zinc-blende InSb (F-43m), (110) surface, 11.5 Å film | DFT-PBEsol | calculated E_g 0.56 eV [experiment: bulk InSb (ZnS type, F-43m): band gap = 0.17 eV (298 K)]
monoclinic CoNb₂O₆ (C2/m, no. 12) | MACE-MPA-0 (machine-learned potential) | average volume per atom 12.9 Å^3/atom [experiment: CoNb2O6 (Pbcn): volume = 11.32 Å³/atom (diffraction)]
monoclinic Nb₄P₄Se₃S (C2, no. 5) | PET-MAD-S 1.6 (machine-learned potential) | transverse wave speed c_T in a polycrystalline solid 3.291 km/s | Θ_D (elastic) 423.0 K
orthorhombic ordered Hf₀.₅Ti₀.₅O₂ (Pmn2₁, no. 31) | SevenNet-l3i5 (machine-learned potential) | ΔE_f -3.22 eV per atom [experiment: HfTiO4 (orthorhombic alpha-PbO2 type, disordered, Pbcn): formation enthalpy = -2034 kJ/mol (powder, 298 K, oxide-melt solution calorimetry with tabulated oxide enthalpies)]
orthorhombic HfW₂TiO₈(010) surface (Cmmm, no. 65), 6.9 Å film | DFT-PBE (remark: doubtful: it includes the strain energy of another functional's geometry) | E_surf 0.82 J m⁻²
orthorhombic ordered W₀.₅Mo₀.₅(001) surface (Imma, no. 74), 4.4 Å film | DFT-PBE | E_surf 2.90 J m⁻²
Cu5Zn2 (R-3m) | DFT-PBEsol (remark: doubtful: it includes the strain energy of another functional's geometry) | ΔE_f -0.02 eV per atom
SnPb₃S₂Se₂, two-dimensional crystal | hybrid DFT (HSE06) (remark: doubtful: the step to a band edge, which was taken from another method's bands, may not hold here) | CBM depth below vacuum 2.89 eV